When InAl3O6 in Pnma is calculated with HSE06, the net moment is 0.00 μB/atom.

We ran r2SCAN on orthorhombic La₂Ge₂VN₅ in P2₁2₁2₁, #19 and found that its calculated least direct gap is 1.63 eV.

When orthorhombic TaY₂Te₅ in Pnma, #62 is calculated with r2SCAN+rVV10, the energy of formation is -1.08 eV/atom.

We ran r2SCAN on rhombohedral In₅ScO₄ in R-3m, #166 and found that its energy of formation is -1.69 eV/atom.

We ran r2SCAN on hexagonal NbAlN₂ in P6₃/mmc, #194 and found that its volume is 9.4 Å³/atom.

We ran r2SCAN on K2MgH4 in I4/mmm and found that its volume is 15.5 Å³/atom. In experiments on it, the volume is 15.82 Å³/atom (diffraction).

We ran r2SCAN on orthorhombic MnCo₂Si in Imm2, #44 and found that its shear modulus is 95 GPa and its Young's modulus is 240 GPa.

When matlockite-type PrOCl is calculated with HSE06 (remark: 4f levels left out), the calculated band gap is 5.92 eV.